Simulation summary

| Formula | Space group | Case | Method | Remark | net spin moment [μB/atom] | measured |
|---|---|---|---|---|---|---|
| Mn5 O12 Sb1 | C2/m, monoclinic | (001)-plane biaxial strain: +3.6%, cell clamped out of plane | LDA+U | - | 0.9 | - |
| VHfZrNbO8 | I-4 | at 4.5 GPa | r2SCAN+D3(BJ) | - | 0.2 | - |
| Fe-Ag compound FeAg3 | Pm-3m, cubic | - | PBEsol | not the ground state | 0.8 | - |
| erbium (Er) | Fm-3m, cubic | under uniaxial strain of +0.8% in the [001] direction | PBEsol | - | 2.2 | unstrained Er (phase not stated): saturation moment per atom 9.1 μB (at ~0 K, easy axis 30° to c) |
| AlCoPtNi | Pmmm | - | LDA | - | 0.4 | - |
| zirconium tungsten vanadium oxide Zr2WVO8 | Cmmm, orthorhombic | - | r2SCAN | - | 0.2 | - |
| neodymium iridium boride NdIr3B2 | P6/mmm, hexagonal | +2.4% axial strain along [11-20] at fixed cross-section | PBEsol | - | 0.6 | - |
| Ir2RhCoAl4 | P4/mmm | - | PBE | - | 0.1 | - |
| zirconium chromium nitride ZrCrN2 | P4/mmm, tetragonal | constrained to the ZrTiN2 lattice | r2SCAN | - | 0.8 | - |
| B27 iron monoboride | - | - | PBEsol | - | 0.6 | saturation moment per atom 0.56 μB (FeB type, bulk magnetic measurements) |
| lanthanum neodymium copper oxide LaNdCuO4 | I4mm, tetragonal | under uniaxial strain of -2.4% in the [110] direction | PBE | - | 0.4 | - |
| Ge1 Rh1 Sn1 Te6 V1 | - | two-dimensional crystal, in-plane strain: +2.4%, biaxial | PBEsol+U | - | 0.2 | - |
| Bi1 Fe1 La1 O6 Sc1 | R3, rhombohedral | under uniaxial strain of -0.75% in the [0001] direction | PBEsol | not the ground state | 0.5 | - |
| iron aluminum boride Fe2AlB2 | Cmmm, orthorhombic | - | revPBE | - | 0.6 | saturation moment per atom 0.5 μB (orthorhombic AlFe2B2 type, powder, SQUID magnetometry) |
| Fe-Co-Pt-Ni compound Fe6Co6PtNi | P4mm, tetragonal | (100) biaxial strain, ε = -0.5% | r2SCAN | - | 2.1 | - |
| bismuth ruthenium iron oxide Bi2RuFeO6 | R3, rhombohedral | (0001) biaxial strain, ε = -2.4% | PBEsol | - | 0.4 | - |
| nickel phosphorus trisulfide (NiPS3) | C2/m, monoclinic | (001) biaxial strain, ε = +3% | PBE0 | - | 0.0 | - |
| As1 Cl1 Fe2 | - | two-dimensional crystal | PBEsol | - | 1.2 | - |
| barium manganese fluoride Ba4Mn3F14 | P-62m, hexagonal | - | r2SCAN | - | 0.2 | - |
| vanadium tungsten molybdenum sulfide V2WMoS8 | P-6m2, hexagonal | (0001) biaxial strain, ε = -1.5% | LDA | - | 0.0 | - |
| hafnium vanadium sulfide Hf3V2S10 | P-3m1, trigonal | constrained to the Hf3V2Se10 lattice | LDA | - | 0.1 | - |
| hcp cobalt | P63/mmc, hexagonal | (0001) biaxial strain, ε = -4.5% | r2SCAN | - | 1.8 | unstrained Co (hcp, P63/mmc): saturation moment per atom 1.715 μB (0 K) |
| CoCu | Pmm2 | +1.5% biaxial strain in the (001) plane | PBEsol | - | 0.8 | - |
| rubidium manganese zinc fluoride Rb3MnZn2F9 | P63/mmc, hexagonal | - | PBE+U | - | 0.3 | - |
| CuMnSeTe | Cm | - | PBEsol | - | 0.0 | - |
| cubic rubidium hexafluoromanganate(IV) | - | (111)-plane biaxial strain: +1.6%, cell clamped out of plane | HSEsol | - | 0.3 | - |
| strontium iron tungstate (Sr2FeWO6) | Fm-3m, cubic | - | r2SCAN | - | 0.4 | - |
| Fe3NiB2 | Cmcm | - | rSCAN | - | 1.2 | - |
| L12 CoPd3 | - | - | BLYP | - | 0.8 | CoPd3 (phase not stated): saturation moment per atom 0.84 μB |
| manganese iron platinum boride MnFe2PtB2 | Cmm2, orthorhombic | - | r2SCAN | - | 1.3 | - |
| Sr2CuTeO6 | I4/m | +0.8% biaxial strain in the (001) plane | PBEsol | - | 0.1 | - |
| barium lanthanum chromium oxide BaLaCr2O6 | Pmn21, orthorhombic | - | r2SCAN | - | 0.0 | - |